DFT results

At the revPBE+D3(BJ) level, substitutional Sb on the Se site (SbSe) in hexagonal ordered GaTe0.5Se0.5 (P6_3mc, #186) (1/8 substitution) (remark: doubtful: the moment doesn't fit the electron count, so bands are partly filled on this k-mesh) shows a net spin moment of the cell of 0.555 μB and a largest spin moment on one atom of 0.049 μB. According to PBE, a neutral Ga vacancy (VGa) in trigonal YScGaN3 (P3m1, #156) (in-plane strain: -3% biaxial, plane: (0001), cell size: 24 atoms, μ_i = μ_i(pure element)) has a defect formation energy of 5.65 eV. According to PBEsol+D3(BJ), the (11-20) surface of Cd4HgS5 (R3m) (6.2 Å film) has an electron affinity of 3.92 eV. According to PBE, a trigonal AlBN2(11-20) slab (P3m1, #156) (4.3 Å slab) has an ionization potential of 4.94 eV. According to HSE06, a trigonal Li2SnN2(11-20) slab (P-3m1, #164) (6.5 Å slab) has a theoretical band gap of 1.88 eV. At the PBE level, a trigonal ordered In0.5Al0.5P0.5Sb0.5(11-20) slab (P3m1, #156) (4.3 Å slab) shows an ionization potential of 5.29 eV. According to PBEsol, a film, in (100) orientation, of hafnium oxide (HfO2) (thickness ~10 Å, Se replacing the outermost O atoms) has an electron affinity of 4.81 eV. At the PBEsol+D3(BJ) level, the (11-20) surface of MgHg2STe2 (P3m1) (8.9 Å film) shows an ionization potential of 5.43 eV. According to PBEsol, a CuPt-ordered InAs0.5Sb0.5(11-20) slab (4.5 Å slab) has an electron affinity of 3.71 eV. According to PBE, B2 CoFe (Pm-3m) has a net moment of 2.25 μB per atom. In the lab, it shows a saturation moment per atom of 2.5 μB (0 K). At the LDA level, trigonal ordered AlP0.5As0.5 (P3m1, #156) shows a lattice constant a of 3.912 Å and a lattice constant c of 19.14 Å. According to WC, substitutional In on the Mg site (InMg) in orthorhombic ordered Mg0.5Zn0.5O (Pmc2_1, #26) (1/8 substitution) has a theoretical widest gap near the Fermi level of 1.653 eV and a theoretical gap between filled and empty levels of 0.000 eV. As measured, Mg0.5Zn0.5O (alloy, P63mc) has a band gap of 4.5 eV (film). At the LDA level, orthorhombic Mn3Fe2RuAs3 (Amm2, #38) shows a density of states within about 0.4 eV of the Fermi level of 0.720 states/eV per atom, a spin polarisation near the Fermi level of -38.96 % and a largest spin moment on one atom of 3.110 μB. According to SevenNet-0+D3(BJ) (machine-learned potential), orthorhombic TaAsO5 (Pnma, #62) has an energy of formation of -2.05 eV per atom. According to RPBE, the (001) face of lautite (CuAsS) (10.7 Å slab) has a density of states within about 0.2 eV of the Fermi level of 0.426 states/eV per atom. According to PBEsol, Ba2Sr3Ta2Nb2O15 (P3m1) has a theoretical band gap of 3.14 eV.